{"compound": "rhombohedral GeAs2Te4", "space_group": "R-3m", "system": "point defect Re_Te (3-fold site), 1 in every 16 substituted", "method": "HSE", "calculated largest gap near E_F [eV]": 0.452, "calculated gap between the highest occupied and lowest unoccupied levels [eV]": 0.000}
{"compound": "CsMg2Zn2As3", "space_group": "Pmmm", "method": "HSE", "calculated largest gap near E_F [eV]": 1.445, "calculated gap between the highest occupied and lowest unoccupied levels [eV]": 1.445}
{"compound": "monoclinic Cd4HgZnTe6", "space_group": "Cm", "system": "neutral point defect Zn_Te (site 5 of 6), periodic cell with 36 atoms", "method": "HSE", "calculated largest gap near E_F [eV]": 1.062, "calculated gap between the highest occupied and lowest unoccupied levels [eV]": 1.062}
{"compound": "LiBaSb", "space_group": "P63/mmc", "method": "HISS", "calculated largest gap near E_F [eV]": 1.321, "calculated gap between the highest occupied and lowest unoccupied levels [eV]": 1.321}
{"compound": "Ba2Ag5BiS6", "space_group": "C2/m", "system": "As substituting for S (next to 3 Ag, 2 Ba and 1 Bi), 16.7% As", "method": "HSE", "calculated largest gap near E_F [eV]": 0.999, "calculated gap between the highest occupied and lowest unoccupied levels [eV]": 0.000}
{"compound": "monoclinic KHO", "space_group": "P21/c", "system": "neutral point defect V_O, periodic cell with 24 atoms", "method": "DSH", "calculated largest gap near E_F [eV]": 7.474, "calculated gap between the highest occupied and lowest unoccupied levels [eV]": 7.474}
{"compound": "tetragonal InGaAl2P4", "space_group": "P-4m2", "method": "GGA-PBEsol", "calculated largest gap near E_F [eV]": 1.398, "calculated gap between the highest occupied and lowest unoccupied levels [eV]": 1.398}
{"compound": "HfZr2S6", "space_group": "R-3", "system": "Ta substituting for Hf, 1 in 4", "method": "HSE06+D3(BJ)", "calculated largest gap near E_F [eV]": 1.438, "calculated gap between the highest occupied and lowest unoccupied levels [eV]": 0.000}
{"compound": "triclinic Sn2Pb19S15Se6", "space_group": "P1", "system": "dopants on nearby sites", "method": "HSE", "calculated largest gap near E_F [eV]": 0.531, "calculated gap between the highest occupied and lowest unoccupied levels [eV]": 0.531}
{"compound": "reidite (zirconium silicate)", "system": "point defect Sn_Zr, 1 in every 8 substituted", "method": "HSE", "calculated largest gap near E_F [eV]": 5.149, "calculated gap between the highest occupied and lowest unoccupied levels [eV]": 5.149, "experiment": "undoped ZrSiO4 (amorphous): band gap = 6.0 eV"}
{"compound": "cubic ZrRhSb", "space_group": "F-43m", "method": "r2SCAN+rVV10", "calculated largest gap near E_F [eV]": 1.314, "calculated gap between the highest occupied and lowest unoccupied levels [eV]": 1.314}
{"compound": "cubic TiS2", "space_group": "Fd-3m", "method": "r2SCANh", "calculated largest gap near E_F [eV]": 0.282, "calculated gap between the highest occupied and lowest unoccupied levels [eV]": 0.282, "experiment": "TiS2 (P-3m1): band gap = 0.3 eV (give or take 0.1, an indirect gap, at an unstated temperature, by angle-resolved photoemission, on a nearly stoichiometric sample)"}
{"compound": "monoclinic Ta3NbO10", "space_group": "Cm", "method": "evGW@r2SCAN", "calculated largest gap near E_F [eV]": 3.752, "calculated gap between the highest occupied and lowest unoccupied levels [eV]": 3.752}
{"compound": "wurtz-stannite copper zinc silicon sulfide", "system": "point defect Bi_Zn, 1 in every 4 substituted", "method": "HSE", "calculated largest gap near E_F [eV]": 1.089, "calculated gap between the highest occupied and lowest unoccupied levels [eV]": 1.089, "total spin moment per cell [Bohr magnetons]": 1, "largest local magnetic moment (spin contribution) [Bohr magnetons]": 0.308, "experiment": "undoped Cu2ZnSiS4 (wurtz-stannite, Pmn21): band gap = 2.97 eV (300 K, indirect)"}
{"compound": "w-BN", "space_group": "P63mc", "system": "As substituting for B, 1 in 36", "method": "HSE", "remark": "doubtful: this method may have relaxed the cell to another structure than the given one", "calculated largest gap near E_F [eV]": 3.932, "calculated gap between the highest occupied and lowest unoccupied levels [eV]": 3.932, "experiment": "undoped BN (hexagonal, P63/mmc): band gap = 5.95 eV"}
{"compound": "monoclinic Sc3Al3N2O6", "space_group": "C2/m", "method": "r2SCANh", "calculated largest gap near E_F [eV]": 4.171, "calculated gap between the highest occupied and lowest unoccupied levels [eV]": 4.171}